Calculations on InBF4 (Pnma) with DFT-HSE06 yield a computed band gap of 5.36 eV.

Calculations on SnWO4 (P2/c) with DFT-HSE06 yield a computed band gap of 3.34 eV. Measurements on SnWO4 (β (cubic), P213) find a band gap of 2.7 eV (direct, approximate).

With DFT-r2SCAN, we obtain for Sr2Pt2Cd (Immm) a computed band gap of 0.00 eV.

With r2SCAN+rVV10, we obtain for BaSrSb3 (Imm2) a computed band gap of 0.00 eV.

With evGW0, we obtain for KCO3 (P-1) a computed band gap of 9.28 eV.

Calculations on FeTiO3 (P-1) with r2SCAN+U yield a computed band gap of 1.99 eV.

With DFT-HSE06, we obtain for NaPb2BiS4 (P4/nmm) a computed band gap of 0.00 eV.

With DFT-HSE06, we obtain for Zn2Mo3O8 (P6_3mc) a computed band gap of 2.93 eV. Experiment gives Zn2Mo3O8 (P63mc) a band gap of 1.75 eV (polar hexagonal A2Mo3O8 (kamiokite type), single crystal, optical transmittance).

Calculations on Y2(CO3)2(SO4) (C2) with G0W0 with spin-orbit coupling yield a computed band gap of 8.91 eV.

Calculations on Na3BO3 (Pnnm) with DFT-r2SCAN yield a computed band gap of 3.61 eV.

Calculations on Na4CuAuSb2 (C2/m) with DD-r2SCANH with spin-orbit coupling yield a computed band gap of 0.84 eV.

With DFT-r2SCAN, we obtain for LaZn5 (P6/mmm) a computed band gap of 0.00 eV.

Calculations on InCl3 (C2/m) with DFT-HSE06 yield a computed band gap of 4.92 eV.

With DD-r2SCANH with spin-orbit coupling, we obtain for NbS2Br2 (C2/m) a computed band gap of 2.87 eV.

Calculations on GaSi2P (R3m) with evGW0 yield a computed band gap of 1.71 eV.

Calculations on Na4SrAs2 (R-3m) (start: r²SCAN) with GW (G0W0@r2SCAN) yield a computed band gap of 1.57 eV.

With DFT-HSE06, we obtain for LiYSe2 (P3m1) a computed band gap of 1.07 eV.

With DFT-HSE06, we obtain for Na2HgGeO4 (I-4) a computed band gap of 2.95 eV.

Calculations on LuSF (R-3m) with DFT-HSE06 yield a computed band gap of 3.51 eV.

With DFT-HSE06, we obtain for CsBeCl3 (Amm2) a computed band gap of 6.56 eV.

Calculations on NaZr2S3Cl3 (P31m) with DFT-HSE06 yield a computed band gap of 3.72 eV.

With DFT-HSE06, we obtain for Hg2SnSe4 (Pmn2_1) a computed band gap of 1.22 eV.

With r2SCAN+rVV10, we obtain for Na2PdP2S6 (C2/m) a computed band gap of 1.07 eV.

With DFT-r2SCAN, we obtain for Li2NbSbO6 (P-1) a computed band gap of 3.92 eV.

Calculations on Na2Tl (Immm) with DFT-r2SCAN yield a computed band gap of 0.00 eV.

Calculations on costibite CoSbS with DFT-r2SCAN yield a computed band gap of 0.00 eV. Experimentally, CoSbS (pararammelsbergite type, Pbca) has a band gap of 0.5 eV (thermal gap, from data above 600 K, resistivity vs temperature).

Calculations on FeSeS (P2_13) with DFT-HSE06 yield a computed band gap of 1.84 eV.

Calculations on RbAu (Fm-3m) with DFT-HSE06 yield a computed band gap of 2.64 eV.

With DD-r2SCANH with spin-orbit coupling, we obtain for Na3AuS2 (R-3c) a computed band gap of 4.42 eV.

Calculations on Ga2Te2Se (Cc) with DFT-HSE06 yield a computed band gap of 2.04 eV. In experiments on Ga2Te2Se (defect zincblende, vacancies without long-range order, F-43m), the band gap is 1.27 eV (optical transmission and reflectance).

With DFT-HSE06, we obtain for Li9Br7Cl2 (Fm-3m) a computed band gap of 6.37 eV.

With HSE06+D3, we obtain for HgBr2 (Cmc2_1) a computed band gap of 3.41 eV. In the lab, HgBr2 (Cmc21) shows a band gap of 3.5 eV (end member of Hg(BrxI1-x)2).